Calculated properties

Calculations on CaCO3 [Pnma] (constrained to the PbCO3 lattice) with DFT (PBEsol) (remark: without LO-TO splitting) yield a maximum zone-center phonon frequency (no LO-TO splitting) of 1525 cm⁻¹. As measured, unstrained CaCO3 (Pnma) has a highest zone-centre phonon of 1575 cm⁻¹ (298 K, Raman spectroscopy). With DFT (PBEsol), we obtain for rock-salt ScN (biaxially strained by +3% in the (001) plane, cell otherwise fixed) (remark: without LO-TO splitting) a maximum zone-center phonon frequency (no LO-TO splitting) of 311 cm⁻¹. Experiment gives ScN (Fm-3m) a highest zone-centre phonon of 340.7 cm⁻¹ (film, spectroscopic ellipsometry).